{"formula": "Mg2Hg3STe4", "sg": "R3m", "xc": "HSE", "theoretical smallest direct gap [eV]": 0.338}
{"formula": "F₆Rb₂Ti", "sg": "Fm3̄m, cubic", "xc": "GGA-PBEsol", "median energy of the optical transitions [eV]": 11.36}
{"formula": "NiSi₄Ti", "sg": "R3̄m, rhombohedral", "xc": "HSE", "remark": "without LO-TO splitting", "highest zone-center phonon frequency [cm-1]": 425}
{"formula": "Be₂STe", "sg": "I4̄2d, tetragonal", "xc": "PBEsol+D3(BJ)+SOC", "theoretical band gap [eV]": 1.95}
{"formula": "AsOSe", "sg": "I4/mmm, tetragonal", "xc": "GGA-PBEsol", "formation energy [eV/atom]": -0.40}
{"formula": "CuIr₃", "sg": "Cmmm, orthorhombic", "case": "-2.4% [100] uniaxial strain", "xc": "HSE", "remark": "without LO-TO splitting", "highest zone-center phonon frequency [cm-1]": 245}
{"formula": "GeLu₂Ni₂Si", "sg": "P6̄m2, hexagonal", "xc": "SG4", "volume [Å³/atom]": 16.4}
{"formula": "ζ′-Au₅Sn", "case": "pressurized to 10 GPa", "xc": "GGA-PBEsol", "lowest optical phonon at the zone centre (negative if imaginary) [cm⁻¹]": 50.96}
{"formula": "F₆OsPb", "sg": "R3̄, rhombohedral", "xc": "GGA-PBEsol", "density [g/cm³]": 6.291, "mean distance to the nearest neighbour [Å]": 2.009, "lattice constant a [Å]": 5.506, "lattice constant c [Å]": 15.43, "mean distance from the Os site to its 6 nearest neighbours [Å]": 1.945}
{"formula": "AlCu", "sg": "Cmme, orthorhombic", "case": "lattice parameters set to AgAl values", "xc": "r2SCAN+SOC", "remark": "doubtful", "density of states within about 0.2 eV of the Fermi level [states/eV per atom]": 0.312}
{"formula": "FrI₂K₂ORb", "sg": "I4mm, tetragonal", "xc": "SCAN+rVV10", "formation energy [eV/atom]": -1.62}
{"formula": "AlN₄Sc₃", "sg": "Cmmm, orthorhombic", "xc": "PET-OMAD-S (machine-learned potential)", "mean lattice thermal conductivity at 300 K [W/(m K)]": 14.59, "mean lattice thermal conductivity at 300 K with a single isotope of each element [W/(m K)]": 14.60}
{"formula": "CsSeTeY", "sg": "R3m, rhombohedral", "xc": "GGA-PBEsol", "static dielectric constant": 13.2}
{"formula": "BiCrF₆", "sg": "R3̄, rhombohedral", "xc": "HSE", "remark": "doubtful: it relaxed to a cell whose proportions differ from the given one's by over 8%", "net magnetic moment [μB/atom]": 0.38}
{"formula": "Ir5Ni", "sg": "P4/mmm", "case": "+1% biaxial strain in the (110) plane", "xc": "SevenNet-0 (machine-learned potential)", "lowest optical phonon at the zone centre (negative if imaginary) [cm⁻¹]": 30.55}
{"formula": "Au₃NbV₃", "sg": "P6mm, hexagonal", "xc": "PET-OMat-S (machine-learned potential)", "remark": "not the ground state; doubtful: the cell and its end members may not have kept one structure", "energy of mixing from Nb4Au3 and V4Au3 in the P6/mmm structure [meV/atom]": 37.38}
{"formula": "Cd₂Mg₂S₃Se", "sg": "P3m1, trigonal", "xc": "PET-OMat-S (machine-learned potential)", "shear modulus (Hill average) [GPa]": 17.47, "Young's modulus (Hill average) [GPa]": 47.04, "elastic constant C11 [GPa]": 75.57, "elastic constant C12 [GPa]": 42.22, "elastic constant C13 [GPa]": 35.65, "elastic constant C33 [GPa]": 80.66}
{"formula": "AsBaO₆Os", "sg": "P312, trigonal", "xc": "GGA-PBEsol", "remark": "not the ground state; doubtful", "elastic constant C44 [GPa]": 32.14, "Poisson's ratio (Hill average)": 0.404, "longitudinal speed of sound in a polycrystal [km/s]": 4.498, "transverse speed of sound in a polycrystal [km/s]": 1.803, "elastic Debye temperature [K]": 249.9}
{"formula": "Li₂O₄Rb₂Th", "sg": "C2/m, monoclinic", "xc": "HSE", "theoretical smallest direct gap [eV]": 4.214}
{"formula": "HfN₃V₂", "sg": "P6̄m2, hexagonal", "xc": "r²SCAN", "formation energy [eV/atom]": -1.30}
{"formula": "AgSn", "sg": "P4/nmm, tetragonal", "xc": "MACE-MPA-0 (machine-learned potential)", "formation energy [eV/atom]": 0.03}
{"formula": "NbO₁₂Rb₄Ta₃", "sg": "Im3̄m, cubic", "case": "lattice parameters set to K₄Ta₃NbO₁₂ values", "xc": "GGA-PBEsol", "lowest optical phonon at the zone centre (negative if imaginary) [cm⁻¹]": -74.52, "mean electronic relative permittivity": 5.910, "long-wavelength refractive index (mean over directions)": 2.431, "birefringence (extraordinary less ordinary index)": 0.000}
{"formula": "AsGa₄N₃", "sg": "P3m1, trigonal", "xc": "r²SCAN", "volume [Å³/atom]": 13.8}
{"formula": "GeS", "sg": "Cmc2₁, orthorhombic", "xc": "PBEsol on HSE06 bands+SOC", "electron mobility at 300 K (mean over directions) [cm²/(V s)]": 142.7, "hole mobility at 300 K (mean over directions) [cm²/(V s)]": 113.5, "experiment": "GeS (orthorhombic, Pnma): hole mobility = 90 cm²/(V s)"}
{"formula": "SrNiSn3", "sg": "I4mm", "xc": "r2SCAN+SOC", "volume [Å³/atom]": 24.5, "experiment": "volume = 24.44 Å³/atom (diffraction)"}
{"formula": "As₄CaMg₅", "sg": "P3̄m1, trigonal", "case": "-4.5% isotropic strain within the (101̄0) plane", "xc": "HSE", "lattice constant c [Å]": 13.22, "density [g/cm³]": 3.641, "mean distance to the nearest neighbour [Å]": 2.646, "shortest distance from Ca to its first shell of neighbours [Å]": 2.955, "longest distance from Ca to its first shell of neighbours [Å]": 3.089, "strain normal to the (10-10) plane [%]": 3.583}
{"formula": "Lu2PtO2", "sg": "I4/mmm", "xc": "r²SCAN", "volume [Å³/atom]": 16.2}
{"formula": "Hg₂SeTe₃Zn₂", "sg": "P3m1, trigonal", "xc": "r²SCAN", "density [g/cm³]": 6.759, "mean distance to the nearest neighbour [Å]": 2.662, "lattice constant a [Å]": 4.402, "lattice constant c [Å]": 14.55, "mean distance from the Zn site to its 4 nearest neighbours [Å]": 2.673}
{"formula": "ZnGa2HfN4", "sg": "I-42m", "xc": "HSE", "theoretical smallest direct gap [eV]": 3.908}
{"formula": "PoCl", "sg": "C2/m", "case": "+2.25% biaxial strain in the (001) plane, other dimensions held", "xc": "HISS", "theoretical smallest direct gap [eV]": 1.257}
{"formula": "AlGaY₂", "sg": "P4/mmm, tetragonal", "xc": "HSE12s", "elastic Debye temperature [K]": 327.9}
{"formula": "MoSe₂Te₂Zr", "sg": "P2/m, monoclinic", "xc": "rVV10", "formation energy [eV/atom]": -0.60}